Calculated properties

SrBi2O(BO3)2 in P63 by r2SCAN, on the structure from r2SCAN, of the electrons alone, at long wavelengths -> index of refraction computed with r²SCAN 2.069, birefringence Δn (r2SCAN) 0.188
Na2Li3Hg2Bi5 in I4mm by r2SCAN+rVV10 -> total solar absorptance of a smooth, flat surface 24 %, negative of the ratio of the real to the imaginary part of the permittivity at 633 nm 2.20, reflectance at 633 nm 67 %, light transmittance τv of a layer of thickness 10 nm under daylight illumination 52 %, reflectance contrast between polarisations at 633 nm 65 points
CdZrO3 in R-3 by r2SCAN+rVV10 -> crystal density 6.36 g/cc, decomposition energy (negative if stable) 47 meV atom⁻¹, cohesive energy 5.93 eV per atom
BaTa2V2O11 in Cm by DD-r2SCANH with spin-orbit coupling -> calculated band gap Eg 5.08 eV; vs experimental value: BaTa2V2O11 (R-3m): band gap 2.36 eV (powder, UV-vis diffuse reflectance)